Simulation summary

At the GFN1-xTB (tight binding) level, 3C-SiC (space group F-43m) (+3% biaxial strain in the (110) plane) shows a computed smallest direct gap of 3.517 eV. As measured, unstrained SiC (cubic, F-43m) has a smallest direct gap of 6.0 eV (300 K).
At the GGA-PBEsol level, zinc blende BP (ε_[111] = +1.5%, uniaxial) shows a computed smallest direct gap of 3.120 eV. As measured, BP (F-43m) has a smallest direct gap of 4.25 eV (film, photo- and electroreflectance).
According to optB86b-vdW, TiAlCN (space group #156) (in the AlWCN lattice) has a computed smallest direct gap of 0.984 eV.
According to rev-vdW-DF2, Ga2SeS (space group R3m) has a computed smallest direct gap of 1.042 eV.
At the B3LYP level, antifluorite Mg2Si (ε_[111] = +0.8%, uniaxial) shows a computed smallest direct gap of 3.031 eV. Experiment gives unstrained Mg2Si (Fm-3m) a smallest direct gap of 2.17 eV (roughly, at 77 K, by reflectivity).
At the HSE06@PBE level, BeSO4 (space group I-4) (+2.4% biaxial strain in the (001) plane) shows a computed smallest direct gap of 9.051 eV.
According to HSE06+D3(BJ), B3 BeSe has a computed smallest direct gap of 5.545 eV. Experiment gives BeSe (F-43m) a smallest direct gap of 5.5 eV (zincblende, direct gap at zone centre).
At the GW (G₀W₀@PBE) level, CaF2 (space group #225) (ε_[001] = +1%, uniaxial) shows a computed smallest direct gap of 10.94 eV. Experimentally, unstrained CaF2 (Fm-3m) has a smallest direct gap of 12.1 eV (far-UV reflectance).
At the DFT-LDA level, layered RhLiO2 (space group #166) ((0001) in-plane biaxial strain of -3%, no out-of-plane cell relaxation) shows a computed smallest direct gap of 1.420 eV.
At the HSE06+D3(BJ) level, Al3PAs2 (space group P3m1) (+2% biaxial strain in the (10-10) plane) shows a computed smallest direct gap of 2.694 eV.
According to PBE0, beta-AgI (space group P63mc) (at 4 GPa) has a computed smallest direct gap of 2.715 eV. Experimentally, AgI (P63mc) at ambient pressure has a band gap of 2.8 eV.
According to PBE0@PBE, GaSrSiH (space group #156) (biaxial ε∥ = -2%, (0001) plane) has a computed smallest direct gap of 2.513 eV.